Simulation summary

We ran LDA on InNiSbZn [P3m1, No. 156] and found that its average volume per atom is 18.3 Å³/atom.
We ran SCAN on NbMoW [P-3m1] and found that its mean density of states in a window of roughly ±0.4 eV centred on E$_{F}$ is 0.503 states/eV per atom.
When a $\mathrm{Se_{S}}$ center in CSZr$_{2}$ MAX phase (1 in every 8 substituted) is calculated with LDA (remark: doubtful: it includes the strain energy of another functional's geometry), the energy of substitution is 1.03 eV.
When WMoGe2Si2 [Amm2] is calculated with AM05, the mean density of states in a window of roughly ±0.4 eV centred on E$_{F}$ is 0.199 states/eV per atom.
When ordered GaTe$_{0.5}$Se$_{0.5}$ [R3m, No. 160] is calculated with HSE06, the calculated energy gap is 0.96 eV. As measured, GaTe0.5Se0.5 (alloy, monoclinic, C2/m) has a band gap of 1.8 eV (nanostructure, photoluminescence).
We ran PBE on Al$_{2}$As$_{6}$B$_{3}$Ga [Cm, No. 8] and found that its hole eff. mass (directional harmonic avg.) is 0.227 m₀ and its energy of mixing ΔE$_{mix}$ (reference states: GaAl$_{5}$As$_{6}$ and GaB$_{5}$As$_{6}$, both in space group Cm) is 100.9 meV per atom.
We ran LDA on a nanosheet of BiInSe$_{3}$ [C2/m, No. 12] (2 layers thick) and found that its cleavage energy E$_{cl}$ is 0.23 J m⁻².
When a $\mathrm{H_{i}}^{×}$ center in N$_{8}$SiTi$_{5}$ [I-4, No. 82] (pure-element reservoirs, 28-atom supercell) is calculated with PET-OMat-S (machine-learned potential), the defect formation energy is -0.17 eV.
We ran PBEsol on the (11-20) surface of AgAuCuSn [P3m1] (6.3 Å film) and found that its average nearest-neighbor distance ⟨d$_{NN}$⟩ is 2.566 Å, its z$_{max}$ − z$_{min}$ of the slab's atomic positions is 4.329 Å and its shortest interatomic distance is 2.540 Å.
When Al6PAs5 [Pm] is calculated with PBE+D3(BJ) (remark: doubtful: it includes the strain energy of another functional's geometry), the E$_{f}$ is -0.44 eV/atom.
We ran MS2 on a $\mathrm{Pb_{In}}$ center (site 1 of 2) in ordered In$_{0.5}$Ga$_{0.5}$P$_{0.5}$Sb$_{0.5}$ [Pm, No. 6] (1 in every 8 substituted) (remark: doubtful: it includes the strain energy of another functional's geometry) and found that its energy of substitution is 1.03 eV.
When beta-cristobalite O$_{2}$Si [I-42d, No. 122] is calculated with PBEsol, the average volume per atom is 15.2 Å³/atom. Measurements on O2Si (P3221) find a volume of 12.56 Å³/atom (298 K, diffraction).
We ran PBE+D4 on the (10-10) surface plane of AgF$_{2}$H [R-3m, No. 166] (6.7 Å thick film) (remark: doubtful: it includes the strain energy of another functional's geometry) and found that its surface energy is 0.33 J m⁻².
When a $\mathrm{Ge_{Al}}$ center (next to 6 Al, 3 Nb and 3 Ti) in Al$_{2}$C$_{2}$Nb$_{3}$Ti [P3m1, No. 156] (1 in every 8 substituted) is calculated with PBEsol, the mean density of states in a window of roughly ±0.4 eV centred on E$_{F}$ is 0.361 states/eV per atom.
We ran HSE06 on a sheet of BiSbSTe2 [R3m] (2 layers) (remark: doubtful) and found that its ionisation energy is 4.36 eV.
When rhombohedral Bi$_{2}$Te$_{3}$ [R-3m, No. 166] is calculated with HSE06@PBE, the calculated energy gap is 0.76 eV. Experiment gives it a band gap of 0.13 eV (rhombohedral tetradymite, earlier experiments).
When a thin film exposing the (001) face of ordered Hf$_{0.5}$Zr$_{0.5}$Si (slab thickness of about 12 Å, surface indexed in the ordered cell) is calculated with PBEsol, the mean density of states in a window of roughly ±0.2 eV centred on E$_{F}$ is 0.594 states/eV per atom.
We ran PET-OMAD-S (machine-learned potential) on AgCu$_{2}$Pt [Pmm2, No. 25] and found that its E$_{f}$ is 0.00 eV/atom.
When a $\mathrm{Va_{Sc}}^{×}$ center (site 1 of 4) in ordered Sc$_{0.875}$Al$_{0.125}$N [C2/m, No. 12] (pure-element reservoirs, 32-atom supercell) is calculated with SevenNet-l3i5 (machine-learned potential), the defect formation energy is 8.08 eV.
When the (11-20) surface plane of MoN$_{2}$Ta [P6$_{3}$/mmc, No. 194] (7.3 Å thick film) is calculated with rev-vdW-DF2, the E$_{vac}$ − E$_{F}$ is 4.29 eV.
We ran r²SCAN on the (101) surface of Zr2Ir [I4/mcm] (8.5 Å film) and found that its average nearest-neighbor distance ⟨d$_{NN}$⟩ is 2.664 Å, its z$_{max}$ − z$_{min}$ of the slab's atomic positions is 7.021 Å and its shortest interatomic distance is 2.634 Å.
We ran r²SCAN on ordered AlP$_{0.5}$As$_{0.25}$Sb$_{0.25}$ [Pmm2, No. 25] and found that its electron effective mass m* is 0.28 m₀.
When a sheet of Cd2SbPS6 [Cm] (2 layers) is calculated with PBE+D3, the hole eff. mass (directional harmonic avg.) is 0.615 m₀.
We ran HSE06@PBE on the (11-20) surface plane of ordered Mg$_{0.5}$Zn$_{0.5}$Se [P3m1, No. 156] (4.1 Å thick film) and found that its ionisation energy is 6.92 eV.